Simulation summary

DFT-r2SCAN predicts that CaFeRuB2 (#119) (remark: metallic, and in good metals electrons carry most of the heat) has a B/G ratio of 1.49, a vl of 5.75 km s⁻¹, a shear-wave speed cs of 3.43 km s⁻¹, a Debye sound velocity vD of 3.79 km s⁻¹, a Debye temperature TD of 465 K and a minimum lattice contribution to the thermal conductivity of 1.2 W/(m K).
DFT-r2SCAN gives Ba2PdPt3As4 (P-4m2) a L* (CIELAB colour) of 71, a CIELAB a* (+ red, − green) of 8, a colour coordinate b* of 15 and a chroma C* of 17.
DFT-r2SCAN predicts that ZrCoSn (#189) has a mean atomic volume of 18 Å³/atom. Experiment gives it a volume of 17.48 Å³/atom (diffraction).
DFT-r2SCAN gives La3CuSn3 (#12) a La-5d N(EF) per eV per La atom of 0.70, a La-4f N(EF) per eV per La atom of 0.050, a Cu-3d N(EF) per eV per Cu atom of 0.071, a Sn-5s N(EF) per eV per Sn atom of 0.014 and a Sn-5p N(EF) per eV per Sn atom of 0.22.
DFT-r2SCAN gives Cu2MnGaSe4 (I-4) a number of 3d electrons per copper atom in filled states of 9.7, a Cu 3d-band center vs. EF (occupied states) of -2.05 eV, a number of 3d electrons per manganese atom in filled states of 5.3, a Mn 3d-band center vs. EF (occupied states) of -3.08 eV, a number of 4s electrons per gallium atom in filled states of 1.1 and a Ga 4s-band center vs. EF (occupied states) of -7.72 eV.
DFT-r2SCAN gives SrRhAsF (#129) a plasma frequency of 3.32 eV, a root-mean-square Fermi velocity of 4.98 ×10⁵ m/s, a ρλ of 22.9 ×10⁻¹⁶ Ω m², a lowest Drude plasma frequency of 0.15 eV, a largest principal plasma frequency of 4.07 eV and a resistivity–mean free path product along the best axis of 15.3 ×10⁻¹⁶ Ω m².
r2SCAN+rVV10 predicts that CsCeVS4 (P21/m) has a mean atomic volume of 28 Å³/atom.
r2SCAN shifted to the HSE06 gap predicts that Na4BeP2 (R-3m) has a static index of refraction (electronic only) of 2.26, an ε_inf of 5.11, a n at 589 nm of 2.54, a double refraction at long wavelengths of 0.348, a birefringence at a wavelength of 589 nm of 0.484 and a direct optical absorption onset E_onset at 1 μm⁻¹ of 2.51 eV.
DFT-r2SCAN predicts that Mo2FeNi (P4/mmm) has a shortest Fe–Ni distance of 2.65 Å and a Mo–Mo nearest-neighbor distance of 2.65 Å.
DFT-r2SCAN gives ordered Zr0.5Ti0.5Co (#123) a ΔEf of -0.3 eV per atom.
DFT-r2SCAN gives Ba2Ga7Si (#115) a ΔEf of -0.4 eV per atom.
DFT-r2SCAN gives In3Ga8Sn (#160) an intensity reflection coefficient at 450 nm of 92 %, an intensity reflection coefficient at 550 nm of 92 %, an intensity reflection coefficient at 633 nm of 92 % and an intensity reflection coefficient at 650 nm of 92 %.